DFT results

compound & space group & system & theory & result & experiment \\
\hline
Mg3BN3 & P63/m & - & r2SCAN+D3(BJ) & hole effective mass (harmonic mean over directions) 1.890 m_e & - \\
WMnNiAl & F-43m & - & DFT (r2SCAN) & cell length a 5.862 angstrom; volumetric mass density 10.70 g/cc; mean distance to the closest neighbouring atom 2.538 angstrom; shortest Ni–neighbor distance in the first coordination shell 2.538 angstrom; largest Ni–ligand distance in the first coordination shell 2.538 angstrom & - \\
CdHgSTe & Pmm2 & -0.8% biaxial strain in the (001) plane & Stillinger-Weber (force field) & volume 28.8 Å³ per atom & - \\
tetragonal HfS & I41md & -3% (001) biaxial strain & DFT (r2SCAN) & lattice strain perpendicular to the (001) planes 2.331 % & - \\
rhombohedral NaScSe2 & R3m & - & MS2 & theoretical band gap E_g 1.85 eV & - \\
BiTlF6 & R-3 & +1.2% biaxial strain in the (10-10) plane & DFT (r2SCAN) & lowest Γ-point phonon frequency excluding acoustic modes (imaginary reported as negative) 54.39 cm^-1; average electronic part of the relative permittivity 2.897; n_avg (long-wavelength limit, mean over directions) 1.702 & - \\
AlB2-type B2Mg & P6/mmm & - & hybrid DFT (HSE06) & volume 9.5 Å³ per atom & volume 9.68 Å³/atom (diffraction) \\
tetragonal Sc2ZnZr3 & P4/mmm & - & BEEF-vdW & lowest Γ-point phonon frequency excluding acoustic modes (imaginary reported as negative) 67.24 cm^-1 & - \\